Simulation summary

C5H13N3O3 in P-1, -2% biaxial strain in the (001) plane | HSE06+D3(BJ) | cell volume per atom: 8.8 Å3/atom; vs experiment: unstrained C5H13N3O3 (P-1): volume = 9.02 Å³/atom (120 K, diffraction)